Simulation summary

compound	space group	system	functional	remark	result	observed
magnesium germanium nitride	P3m1, trigonal	uniaxial [0001] strain of +3%, laterally clamped	HSE06@PBE	-	theoretical band gap 1.4 eV	MgGeN2 (Pna21): band gap = 4.28 eV (film, optical transmittance)
SnWSeTe3	P3m1, trigonal	-	rev-vdW-DF2	-	mean atomic volume 27 Å³/atom	-
Fe-Au-Ni compound FeAu2Ni	P4/mmm, tetragonal	in the FePt2Ni lattice	PBE	-	magnetic moment 0.9 μB per atom	-
CaFe2O4-type CaV2O4	-	-	PBE+U	-	largest on-site spin moment 1.900 μB	ordered moment = 1.06 μB (CaFe2O4 type, powder, for V, 4.2 K, neutron diffraction)
gallium phosphide	P-6m2, hexagonal	-	GFN1-xTB (tight binding)	-	mean atomic volume 19 Å³/atom	GaP (F-43m): volume = 20.24 Å³/atom (diffraction)
HfSSe	P3m1, trigonal	biaxial ε∥ = -3%, (0001) plane	PBE+D3(BJ)	-	lowest ω_opt(Γ) (< 0 if imaginary) 107.5 cm-1	-
VAl3N (vanadium aluminum nitride)	Pm-3m, cubic	-	SevenNet-l3i5 (machine-learned potential)	without LO-TO splitting	maximum zone-center phonon frequency (no LO-TO splitting) 467 cm-1	-
InAlO3 (indium aluminum oxide)	R3m, rhombohedral	biaxial ε∥ = -1.5%, (10-10) plane	r²SCAN+rVV10	-	theoretical band gap 2.7 eV	-
ordered MnSe0.5Te0.5	P3m1, trigonal	-	PBE	not the ground state	Fermi-surface average of vF 1.488 10⁵ m/s; largest on-site spin moment 4.386 μB	-
TiO2	Pnma	-	LDA	-	mean atomic volume 16 Å³/atom	TiO2 (P42/mnm): volume = 10.39 Å³/atom (300 K, diffraction)
Fe-Ni compound FeNi7	Cmmm, orthorhombic	uniaxial [001] strain of +2.4%, laterally clamped	EAM (force field)	-	strain energy 5.565 meV/atom; applied uniaxial stress (σ > 0 for tension) 6.452 GPa	-
Ba2CoNiTe4 (barium cobalt nickel telluride)	P4mm, tetragonal	-	r2SCAN	-	magnetic moment 0.3 μB per atom	-
NaBaZrBiO6	P4/nmm	-1.5% uniaxial strain along [110], other dimensions held	MACE-MPA-0 (machine-learned potential)	-	strain energy 3.010 meV/atom; applied uniaxial stress (σ > 0 for tension) -4.349 GPa	-
Ba2FeSnO6 (barium iron tin oxide)	P4/mmm, tetragonal	-	PET-OMat-S (machine-learned potential)	-	mean atomic volume 14 Å³/atom	-
CuCr4AlTe8 (copper chromium aluminum telluride)	F-43m, cubic	uniaxially strained by +1.2% along [110]	PBE	-	mean atomic volume 26 Å³/atom	-
Ge5Si9	R3m, rhombohedral	uniaxially strained by +1.5% along [0001]	PBEsol	-	theoretical band gap 0.3 eV	-
dinickel germanide	P63/mmc, hexagonal	-	SevenNet-0 (machine-learned potential)	-	formation energy per atom -0.3 eV per atom	Ni2Ge (Pnma): formation enthalpy = -26.3 kcal/mol (298 K)
ordered Sn0.1Ge0.9	Imm2, orthorhombic	pressurized to 6 GPa	r²SCAN+D3(BJ)	-	theoretical minimum direct band gap 0.671 eV	Sn0.1Ge0.9 (alloy, Fd-3m): smallest direct gap = 0.53 eV (film, 59 nm, 82 K, photovoltage spectroscopy)
RuMoCN	P3m1, trigonal	-	SevenNet-l3i5 (machine-learned potential)	-	lowest ω_opt(Γ) (< 0 if imaginary) -77.70 cm-1	-
TiSn2Se6 (titanium tin selenide)	-	freestanding sheet, -1.5% uniaxial strain along the shortest lattice vector	PBE	-	strain energy 1.579 meV/atom; uniaxial membrane stress (negative in compression) -0.782 N/m	-
Hf2ZrNbO8 (hafnium zirconium niobium oxide)	Pmm2, orthorhombic	uniaxially strained by -0.75% along [100]	LDA	doubtful	D(E) averaged from about 0.4 eV below to about 0.4 eV above EF 0.258 states/eV per atom	-
CrNiSiO5	C2/c	-	r2SCAN	-	theoretical band gap on the k-point mesh, which may exceed the true gap (0 if below 0.1 eV) 0.00 eV	-
Co4B3	C2/c	at 10 GPa	PBEsol	-	longest Co bond length in the first coordination shell 2.226 Å; ΔV/V0 -3.205 %	-
Ge2CO2	-	freestanding sheet, isotropic in-plane strain of -3%	PBE0@PBE	-	theoretical minimum direct band gap 3.971 eV	-
CoCuIr4O8 (cobalt copper iridium oxide)	F-43m, cubic	-	PBEsol	-	largest on-site spin moment 2.240 μB	-
GaAl2P3 (gallium aluminum phosphide)	P3m1, trigonal	-	GFN1-xTB (tight binding)	-	elastic stiffness coefficient c44 31.50 GPa	-
potassium lutetium sulfide	R-3m, rhombohedral	pressurized to 2 GPa	PBE	-	lowest ω_opt(Γ) (< 0 if imaginary) 103.0 cm-1	-
ordered Cd0.5Hg0.5Se	R3m, rhombohedral	-	LAK	doubtful: it includes the strain energy of another functional's geometry	formation energy per atom -0.4 eV per atom	-
SrZn3O4	R-3m	-	PBEsol	-	formation energy per atom -1.6 eV per atom	-
CdCrS2 (cadmium chromium sulfide)	R3m, rhombohedral	-	r2SCAN	doubtful: it includes the strain energy of another functional's geometry	formation energy per atom -0.7 eV per atom	-
ordered Ga0.5In1.5O3	Pm, monoclinic	uniaxially strained by +1% along [100]	PBEsol	doubtful	directionally averaged hole effective mass (harmonic mean) 2.029 m_0	-
ordered NbAs0.25P0.75	Pmm2, orthorhombic	uniaxially strained by -1.5% along [010]	PBEsol	doubtful	D(E) averaged from about 0.2 eV below to about 0.2 eV above EF 0.139 states/eV per atom	-